DFT results

gallium(III) antimonide; SCAN (remark: doubtful: so small a gap may close between the k-points); calculated band gap Eg: 0.09 eV; vs observed: band gap 0.72 eV (sphalerite, at Γ)
rhombohedral InB4As5 (R3m, rhombohedral); DFT (PBEsol); ρ: 5.434 g/cc; mean nearest-neighbour distance: 2.123 angstrom; cell parameter a: 3.320 angstrom; length of lattice vector c: 51.15 angstrom; average nearest-neighbor distance at the 4-coordinate In site: 3.190 angstrom
monoclinic FeCoGe2 (P2_1, monoclinic); DFT (PBEsol); volume per atom: 12.1 Å3/atom
NbReS4, free-standing 2D crystal, in-plane εxx = εyy = +2.4%; SevenNet-0 (machine-learned potential) (remark: without LO-TO splitting); highest Γ-point phonon frequency: 379 cm^-1
hexagonal TiPBr (P-6m2, hexagonal); vdW-DF2 (remark: without LO-TO splitting); highest Γ-point phonon frequency: 396 cm^-1
rhombohedral gallium monophosphide (R-3m, rhombohedral), +3.6% equibiaxial strain in (0001); HSE06@PBE; calculated direct band gap: 1.386 eV; vs observed: unstrained GaP (F-43m): smallest direct gap 2.9 eV (0 K)
cubic Sc3TiN4 (Pm-3m, cubic); DFT (PBE); volume per atom: 11.0 Å3/atom
orthorhombic LaNiHgSi (Cmmm, orthorhombic); DFT (r2SCAN); calculated band gap Eg: 0.00 eV
GeSiC2 (P-4m2), -2.25% biaxial strain in the (001) plane, other dimensions held; DFT (PBE); effective mass of electrons: 0.30 m_0
orthorhombic ordered Sn0.25Ge0.25Si0.5O2 (Pmmm, orthorhombic); MACE-MPA-0 (machine-learned potential); incompressibility: 229 GPa
rhombohedral NiPt (R-3m, rhombohedral); PW91; magnetization M: 0.50 Bohr magnetons per atom; vs observed: Ni0.5Pt0.5 (alloy, Fm-3m): saturation moment per atom 0.22 μB (average moment per atom)
CdMnTe2 (Pm); DFT (r2SCAN); formation energy: -0.58 eV/atom
monoclinic In5AlN3Sb3 (Pm, monoclinic), at the lattice parameters of Ga5AlN3Sb3; DFT (PBE); mean nearest-neighbour distance: 2.266 angstrom; mean first-shell distance ⟨R⟩ for the In site: 2.647 angstrom
tetragonal hafnium germanate (P-42_1m, tetragonal); DFT (PBEsol); incompressibility: 227 GPa; vs observed: HfGeO4 (I41/a): bulk modulus 242 GPa (high-pressure angle-dispersive powder X-ray diffraction)
hexagonal Au2PdSn (P-6m2, hexagonal); DFT (PBEsol); lowest zone-center optical phonon frequency (negative if imaginary): 87.34 cm^-1
rhombohedral MgNiTi2O6 (R3, rhombohedral); PBEsol+U; mh* (harmonic average over directions): 1.808 m_0; maximum site-projected spin moment: 1.742 μB